crystal & symmetry & system & method & remark & result & experimental value \\
\hline
Cd2 O1 S1 & P3m1 & - & HSE & - & calculated minimum direct energy gap 0.560 eV & - \\
δ3-molybdenum mononitride & - & - & GGA-PBE & - & volume 10.1 Å3/atom & volume 10.01 Å³/atom (diffraction) \\
Ge1 Pd1 Pt1 Si1 & Pmc21 & - & MACE-MPA-0 (machine-learned potential) & without LO-TO splitting & top zone-centre optical mode 331 cm^-1 & - \\
ordered K0.25Li1.75O & P-43m & - & PBE+D2 & - & volume 9.6 Å3/atom & - \\
ordered MgSe0.5Te0.5 & Pmn21 & - & r²SCAN & - & calculated band gap 2.60 eV & - \\
Fe1 O3 P1 & R3m & - & GGA-PBEsol & - & maximum spin magnetic moment on a single atom 3.746 μ_B & - \\
niobium carbide & Fm-3m & lattice parameters set to VC values & MACE-MPA-0 (machine-learned potential) & - & B_0 680 GPa & unstrained NbC (NaCl type, Fm-3m): bulk modulus 311 GPa \\
Hf1 Se6 Ti1 Zr1 & R3 & - & GGA-PBE & doubtful & density of states N(E) averaged over approximately E_F ± 0.2 eV 0.147 states/eV per atom & - \\
Se & P3121 & - & RPBE+D3 & doubtful: it relaxed to a cell whose proportions differ from the given one's by over 8% & B_0 15 GPa & Se (phase not stated): bulk modulus 9.1 GPa (298 K, isothermal) \\
Al8 Co3 Ni4 Rh1 & P4/mmm & under uniaxial strain of +1.2% in the [001] direction & PET-OMAD-S (machine-learned potential) & - & volume 11.8 Å3/atom & - \\
Al4 Ga1 In1 Sb6 & P3m1 & - & GGA-PBE & without LO-TO splitting & top zone-centre optical mode 314 cm^-1 & - \\
trigonal GST & - & -2.4% equibiaxial strain in (0001) & DFT-LDA & - & softest optical mode frequency at q = 0 (negative if unstable) 32.82 cm^-1 & - \\
8H-silicon carbide & - & - & CHGNet 0.3.0 (machine-learned potential) & - & volume 10.5 Å3/atom & volume 10.34 Å³/atom (8-layer polytype, diffraction) \\
Au4 Ga1 La2 Sb1 & R-3m & +1.2% equibiaxial strain in (10-10) & GGA-PBEsol & - & volume 22.3 Å3/atom & - \\
Ir1 Li7 Mn4 O12 & C2 & - & GGA-PBEsol & - & volume 8.6 Å3/atom & - \\
C1 N2 Nb2 Ta1 & P3m1 & +0.5% equibiaxial strain in (0001) & GGA-PBEsol & - & lattice parameter a 2.978 angstrom; cell parameter along the c axis 8.540 angstrom; density ρ 10.30 g/cm^3; mean NN distance 2.219 angstrom; minimum distance from Nb to its nearest neighbors 2.210 angstrom; distance from niobium to the furthest atom in its first coordination sphere 2.257 angstrom & - \\
Pd1 Sn1 Zr1 & F-43m & - & GGA-PBE & - & calculated band gap 0.47 eV & - \\
B2 HfCo & Pm-3m & at 12 GPa & GGA-PBE & not the ground state & Fermi velocity averaged over the Fermi surface 4.243 10⁵ m/s; spin polarisation of the electronic states near the Fermi level -11.43 % & - \\
Au3 In5 Sb1 Sn3 & Amm2 & - & GGA-PBEsol & - & E_f -0.12 eV atom⁻¹ & - \\
Al2MnCu & P4/mmm & - & GGA-PBE & - & total magnetic moment per atom 0.55 μB per atom & - \\
BaSrTi2O6 & P4mm & -0.8% uniaxial strain along [110] & revPBE & - & electron band mass 0.59 m₀ & - \\
Co1 Ni1 Pt2 Si2 & R3m & at a pressure of 6 GPa & SCAN & - & density of states N(E) averaged over approximately E_F ± 0.2 eV 0.573 states/eV per atom & - \\
Ge5 Pb1 Si4 & R3m & - & MACE-MPA-0 (machine-learned potential) & - & E_f 0.11 eV atom⁻¹ & - \\
ordered GaP0.5Sb0.5 & P-4m2 & lattice parameters set to In2PSb values & PET-OMat-S (machine-learned potential) & - & elastic stiffness coefficient c44 27.92 GPa; isotropic Poisson ratio (VRH) 0.007; polycrystalline longitudinal elastic wave velocity v_l 3.613 km s⁻¹; v_t (polycrystal) 2.545 km s⁻¹; Debye characteristic temperature from elastic data 260.9 K & - \\